Computed values

| Formula | Symmetry | Case | expt. | Method | Theoretical energy gap [eV] |
|---|---|---|---|---|---|
| SnGeSTe (11-20) surface | No. 160 | slab thickness = 8.3 Å | - | HSE06@PBE | 1.08 |
| wurtzite CdTe (10-10) surface | No. 186 | slab thickness = 15.9 Å | CdTe (P63mc): band gap = 1.47 eV (film, UV-Vis absorption) | HSE06@PBE | 1.84 |
| AgSe | - | (110)-oriented slab, thickness of about 10 Å, with substitution of the outermost Se by Br | - | PBEsol | 0.00 |
| WMo2Si6 | C222 | (001) surface, 6.6 Å film | - | r2SCAN+rVV10+SOC | 0.00 |
| stishovite (SiO2) | P42/mnm | - | optical gap = 8.75 eV (single crystal, 290 K, optical absorption threshold) | optB88-vdW | 4.91 |
| InYAl2N4 | No. 156 | - | - | SCAN | 1.77 |
| Mg4PBr5 | P-62m | (10-10) surface, 20.4 Å film | - | PBE | 2.04 |
| VTiO4 (0 1 0) surface | No. 65 | slab thickness = 13.0 Å | - | PBEsol | 0.00 |